tetragonal ordered HfSn0.5Si0.5O4 in I-4m2, no. 119 | PBE | lowest optical-branch frequency at the BZ center (negative for an imaginary mode): 29.99 cm-1 | ⟨ε∞⟩: 4.308 | long-wavelength refractive index n∞ averaged over polarisation directions: 2.076 | Δn (ne − no): 0.132
tetragonal NaMgAs in P4/nmm, no. 129, at 1 GPa | HSE06@PBE | calculated E_gap: 1.9 eV
face-centered cubic iridium | PBEsol | atomic volume: 14 A^3/atom [measured: volume 14.15 Å³/atom (diffraction)]
rhombohedral MoSTe in R3m, no. 160 | HSE06@PBE | calculated E_gap: 0.9 eV
tetragonal spinel ZnV2O4, -1.2% uniaxial strain along [110] | LDA | net magnetic moment μ: 0.0 μ_B/atom
CuPt-ordered InAs0.5Sb0.5 | LAK (remark: doubtful) | near-Fermi-level density of states (DOS, window half-width ≈ 0.2 eV): 0.009 states/eV per atom
trigonal AlGa2SbAs2 in P3m1, no. 156 | PW91 | calculated E_gap: 0.0 eV
α-Si3N4 in P31c, -2.25% biaxial strain in the (0001) plane, other dimensions held | PBEsol (remark: doubtful) | strain energy per atom: 19.17 meV atom⁻¹